Simulation summary

Compound, Symmetry, Case, experimental value, Functional, Remark, Highest-frequency Γ mode without LO–TO splitting [cm-1]
CaSnTi2O6, Amm2, -, -, DFT (PBEsol), without LO-TO splitting, 820
Sn3Mg5Se8, R-3m, -, -, r2SCAN meta-GGA, without LO-TO splitting, 250
Cu2Cd2Ca3As4, P-3m1, "(11-20) biaxial strain, ε = -2.25%", -, DFT (PBEsol), without LO-TO splitting, 242
Ti3VC2Si2, Pmm2, -, -, DFT (PBEsol), without LO-TO splitting, 722
TiSiC2, P-4m2, "+2% uniaxial strain along [001], other dimensions held", -, MACE-MPA-0 (machine-learned potential), without LO-TO splitting, 631
In2O3, Pbcn, +3% biaxial strain in the (001) plane, "unstrained In2O3 (cubic bixbyite, Ia-3): highest zone-centre phonon 636.2 cm⁻¹ (single crystal, 10 K, Raman spectroscopy)", r2SCAN meta-GGA, without LO-TO splitting, 617
AlB3N3Sb, R3m, lattice fixed to that of AlB3N3As, -, MACE-MPA-0 (machine-learned potential), without LO-TO splitting, 1265
BrCl, Cmcm, "(100) biaxial strain, ε = +0.5%", -, HSE06+D3, without LO-TO splitting, 298
Pb3CdRh2, Fmmm, -, -, DFT (PBEsol), without LO-TO splitting, 179
GaCuNaBO4, I-4, -, -, r2SCAN meta-GGA, without LO-TO splitting, 873
ZnSiSe3, R-3, -, -, SevenNet-l3i5 (machine-learned potential), without LO-TO splitting, 333
N, P4_2/mnm, under 3 GPa, N2 (Pa-3) at ambient pressure: highest zone-centre phonon 2328 cm⁻¹ (Raman), rVV10, without LO-TO splitting, 2324